Simulation summary

r2SCANh run on ScSb3Se4Te2 in Pm, no. 6 finished: calculated band gap = 1.02 eV
HSE06+D3 run on HgPO2I in P21/m finished: calculated band gap = 2.38 eV
LAK run on Sn2Sb2STe4 in P-3m1 finished: calculated band gap = 0.30 eV
rev-vdW-DF2 run on NbS2F2 in P-1, no. 2 finished: calculated band gap = 1.47 eV
rVV10 run on BaGaAlSe4 in P4/nbm, no. 125, (001) in-plane biaxial strain of -1.5% finished: calculated band gap = 1.58 eV
HSE06 run on Mn3ZnC in Pm-3m, no. 221 finished: calculated band gap = 0.00 eV
B3LYP run on Cs2HgGeSe4 in I-4, no. 82 finished: calculated band gap = 2.16 eV
HISS run on hexagonal LiO, (11-20) in-plane biaxial strain of -1% finished: calculated band gap = 5.70 eV [measured: unstrained LiO (P63/mmc): optical gap = 3.0 eV (powder, 295 K, UV/Vis diffuse reflectance)]
PBE0 run on Mg2HgZnTe4 in Pmm2, no. 25, (100) in-plane biaxial strain of -0.8% finished: calculated band gap = 2.46 eV
DD-r2SCANH run on SbSBr in C2/m, at 8 GPa finished: calculated band gap = 1.85 eV [measured: SbSBr (Pnma) at ambient pressure: optical gap = 2.2 eV (approximate, light absorption)]
PBEsol run on Au2AgGa in P4/mmm, no. 123, lattice parameters set to Pd2AgGa values finished: calculated band gap = 0.00 eV
HSE06 run on Ga4Al2N4SbP in Cm, no. 8, (100) in-plane biaxial strain of +3% finished: calculated band gap = 0.00 eV
rSCAN run on Nb4B2SnSb in P-6m2, no. 187, lattice parameters set to Nb4B2SnAs values finished: calculated band gap = 0.00 eV
HSE06 run on BAlPSb in R3m, no. 160 finished: calculated band gap = 1.30 eV
HSE06 run on SrSiO3 in Pm-3m, no. 221 finished: calculated band gap = 4.85 eV
HSE06 run on Nb5RuCN5 in P3m1, no. 156 finished: calculated band gap = 0.00 eV
r2SCAN run on MgTl2Se4 in R-3m finished: calculated band gap = 0.19 eV
PBEsol run on MgAlIn2 in I-4m2, no. 119, (001) in-plane biaxial strain of -1.5% finished: calculated band gap = 0.00 eV
HSE12s+SOC run on Zr2AuAs4 in P-4m2, no. 115 finished: calculated band gap = 0.00 eV
revPBE0 run on Sc2S3 in Immm, no. 71, lattice parameters set to Sc2Se3 values finished: calculated band gap = 3.17 eV [measured: unstrained Sc2S3 (Fddd): band gap = 2.8 eV]
HSE06 run on GeTe in Pnma, no. 62 finished: calculated band gap = 0.95 eV [measured: GeTe (R3m): optical gap = 0.8 eV (crystalline, approximate absorption edge, probably Burstein-shifted above the true gap)]
AM05 run on KCaAs in P4/nmm finished: calculated band gap = 1.42 eV
PBEsol run on NaCd2InSe3S in Cm, no. 8, lattice parameters set to NaCd2GaSe3S values finished: calculated band gap = 1.05 eV
LDA run on Mg6AgSn in P4/mmm finished: calculated band gap = 0.00 eV